DFT results

crystal, space group, functional, remark, result, observed
La3Th3PaO13, R3m, r2SCAN meta-GGA, -, G 72 GPa; modulus of elasticity 189 GPa, -
MgZrN2, I41/amd, r2SCAN meta-GGA, -, G 143 GPa; modulus of elasticity 345 GPa, -
FeCr3TiTe6, R3, r2SCAN with spin-orbit coupling in second variation, -, r2SCAN orbital moment on the atom with the largest magnetic moment 0.018 μB, -
HfWSi, Pnma, r2SCAN meta-GGA, -, formation energy -0.66 eV/atom, -
Ni2Si3O6(CO3)2, C2/m, r2SCAN+U, -, mass density 3.80 g cm⁻³; ΔE vs. competing phases 256 meV/atom, -
Ni3BaSe4, P21/m, r2SCAN meta-GGA, -, magnetic moment 0.00 μB per atom, -
VMg4O5, R-3m, r2SCAN meta-GGA, -, formation energy -2.82 eV/atom, -
GaNiS2, I212121, r2SCAN+rVV10, -, volume per atom 17.8 Å³ per atom, -
MnZrO3, R3c, HSE06 hybrid DFT, -, calculated Eg 4.54 eV, -
TiTeF8, I-42m, r2SCAN+rVV10, -, mass density 3.62 g cm⁻³; ΔE vs. competing phases 241 meV/atom; E_coh 4.17 eV/atom, -
C40 VSi2, P6222, r2SCAN meta-GGA, -, mass density 4.75 g cm⁻³; ΔE vs. competing phases -115 meV/atom; E_coh 5.13 eV/atom; DOS at the Fermi level 0.52 per eV per atom, density = 4.5 g/cm³ (hexagonal)
ordered CuMg1.5Zn0.5O3, C2/m, r2SCAN meta-GGA, -, max. atomic moment 0.64 μB; spontaneous magnetization 0.00 T; energy of the lowest non-ferromagnetic order relative to the ferromagnetic state -7 meV per magnetic atom, -
Ba3N2, R-3c, r2SCAN meta-GGA, -, volume per atom 26.5 Å³ per atom, -
TiVSi4, P6422, r2SCAN meta-GGA, -, volume per atom 13.2 Å³ per atom, -
VOsTi4Na2O14, R3m, r2SCAN+U, -, calculated Eg 0.00 eV, -
ScSbN, P4mm, r2SCAN+rVV10, -, formation energy -1.46 eV/atom, -
Rh3V2O10, P21/c, r2SCAN+rVV10, the magnetic order is undecided, magnetic moment 0.07 μB per atom, -
NbHfBa2Te6, P-1, r2SCAN meta-GGA, -, magnetic moment 0.00 μB per atom, -
CuFeO2, I213, r2SCAN+U, -, magnetic moment 0.00 μB per atom, "CuFeO2 (delafossite, rhombohedral, R-3m): saturation moment per atom = 1.25 μB (powder, in a saturating field, 8 K, pulsed-field magnetization)"
In5Si2, Cmcm, DFT (PBEsol), -, volume per atom 24.2 Å³ per atom, -
ReTe2Cl12, P-1, r2SCAN+rVV10, -, G 7 GPa; modulus of elasticity 17 GPa, -
CaSiAs2S6, C2, r2SCAN+rVV10, -, magnetic moment 0.00 μB per atom, -
D019 PtCo3, -, r2SCAN meta-GGA, -, mass density 12.87 g cm⁻³; ΔE vs. competing phases -49 meV/atom; E_coh 5.08 eV/atom; DOS at the Fermi level 0.49 per eV per atom, -
ZnRhTa, Cmcm, r2SCAN meta-GGA, -, formation energy -0.29 eV/atom, -